DFT results

HTeSe2 [C2/m]
functional: HSE06
calculated SOC-corrected band gap: 0.00 eV

Mg2NiPt9 [P4/mmm]
functional: r2SCAN
calculated SOC-corrected band gap: 0.00 eV

NiPt4Cu4 [I4/mmm]
functional: r2SCAN
calculated SOC-corrected band gap: 0.00 eV

trigonal BiSb2Te3 [P-3m1, No. 164]
functional: HSE06
calculated SOC-corrected band gap: 0.00 eV

tetragonal MgAg6Sn2 [P42/mnm, No. 136]
functional: r2SCAN
calculated SOC-corrected band gap: 0.00 eV

rhombohedral Cs4La3YO8 [R-3m, No. 166]
functional: HSE06
calculated SOC-corrected band gap: 3.73 eV

rhombohedral AuBi2As [R-3m, No. 166]
functional: HSE06
calculated SOC-corrected band gap: 0.00 eV

Ni4RhPt5 [P4/mmm]
functional: r2SCAN
calculated SOC-corrected band gap: 0.00 eV

tetragonal Ta4CrFe3 [P4/mmm, No. 123]
functional: r2SCAN
calculated SOC-corrected band gap: 0.00 eV

Sr2LaAu2 [P4/mbm]
functional: r2SCAN
calculated SOC-corrected band gap: 0.00 eV

rhombohedral PdTe (palladium monotelluride) [R-3m, No. 166]
functional: HSE06
calculated SOC-corrected band gap: 0.00 eV
measured: PdTe (P63/mmc): band gap 0 eV (a metal, no gap)

Ba2InTeS5 [Cmc21]
functional: HSE06
calculated SOC-corrected band gap: 0.00 eV

tetragonal Y2NiAu3Al4 [P-4m2, No. 115]
functional: r2SCAN
calculated SOC-corrected band gap: 0.00 eV

hexagonal Gd5CuBi3 [P63/mcm, No. 193]
functional: r²SCAN+rVV10
calculated SOC-corrected band gap: 0.00 eV

monoclinic RbTl2NpCl8 [P2/m, No. 10]
functional: r²SCAN+rVV10
calculated SOC-corrected band gap: 0.00 eV

monoclinic Y4NiSb [P21/m, No. 11]
functional: r2SCAN
calculated SOC-corrected band gap: 0.00 eV

orthorhombic HfOsSi [Ima2, No. 46]
functional: r2SCAN
calculated SOC-corrected band gap: 0.00 eV

monoclinic Hf2ZrNi2Pd2As4 [Pm, No. 6]
functional: HSE06
calculated SOC-corrected band gap: 0.00 eV

Dy2Pd2Pb [P4/mbm]
functional: r2SCAN
remark: 4f levels left out
calculated SOC-corrected band gap: 0.00 eV

Na2CdPb [F-43m]
functional: HSE06
calculated SOC-corrected band gap: 0.00 eV

tetragonal Pt9CuGa2 [P4/mmm, No. 123]
functional: r2SCAN
calculated SOC-corrected band gap: 0.00 eV

MgPt2Zn [P4/mmm]
functional: r2SCAN
calculated SOC-corrected band gap: 0.00 eV

cubic CdZn7Se8 [F-43m, No. 216]
functional: HSE06
calculated SOC-corrected band gap: 2.08 eV

orthorhombic La5PdBi2 [Pnma, No. 62]
functional: r²SCAN+rVV10
calculated SOC-corrected band gap: 0.00 eV

monoclinic Ta2Nb5W5 [C2/m, No. 12]
functional: r2SCAN
calculated SOC-corrected band gap: 0.00 eV

tetragonal BaPt2O4 [I41/a, No. 88]
functional: HSE06
calculated SOC-corrected band gap: 0.00 eV

Th3NH5 [C2/c]
functional: HSE06
calculated SOC-corrected band gap: 0.00 eV

TaS5 [P21/m]
functional: HSE06
calculated SOC-corrected band gap: 0.00 eV

orthorhombic FeRhIr4 [Pmmm, No. 47]
functional: r2SCAN
calculated SOC-corrected band gap: 0.00 eV

cubic Ca3Ir4Ge13 [Pm-3n, No. 223]
functional: r2SCAN
calculated SOC-corrected band gap: 0.00 eV
measured: band gap 0 eV (Pr3Rh4Sn13 type, cP40, a metal, no gap)

Y2Re3Al [P63/mmc]
functional: r2SCAN
calculated SOC-corrected band gap: 0.00 eV

orthorhombic Y2Ir2Ag [Immm, No. 71]
functional: r2SCAN
calculated SOC-corrected band gap: 0.00 eV